DFT results

Cs2Te3 (space group Cmc21), +0.75% shear strain between [100] and [010] by DFT (PBEsol) -> effective mass of electrons 0.56 m_0
Ag₃Fe (space group Pmm2) by PET-OMat-S (machine-learned potential) -> incompressibility 97 GPa
W₃Nb (space group Fm3̄m) by SevenNet-l3i5 (machine-learned potential) (remark: without LO-TO splitting) -> highest Γ-point phonon frequency 147 cm^-1
TiSe (titanium monoselenide) (space group Pnma) by SevenNet-0 (machine-learned potential) -> average volume per atom 17.6 Å3/atom [lab value: volume = 17.56 Å³/atom (diffraction)]
AgIn2 (space group R-3m) by DFT (PBE) -> E_f 0.05 eV atom⁻¹
TiSiO₄ (titanium orthosilicate) (space group Cc) by rigid-ion Morse (force field) -> isotropic shear modulus μ (Hill approximation) 34.41 GPa, polycrystalline Young's modulus (Hill) 93.38 GPa, highest Gamma-point phonon wavenumber of the calculated cell 1058 cm^-1, Poisson's ratio ν_H in the Hill approximation 0.357, longitudinal sound velocity v_l (polycrystalline) 8.934 km/s, polycrystalline transverse sound velocity 4.217 km/s
HgNa₄Sb₂ (space group R3̄m) by DFT (r2SCAN) -> density 3.771 g/cm3, average nearest-neighbour interatomic distance 2.970 Å, cell length a 5.396 Å, c lattice constant 28.09 Å, avg. 1NN shell distance (Sb site) 2.663 Å
Sn₃S₄Se₂, 2D slab by DFT (PBEsol) (remark: doubtful) -> EA 5.12 eV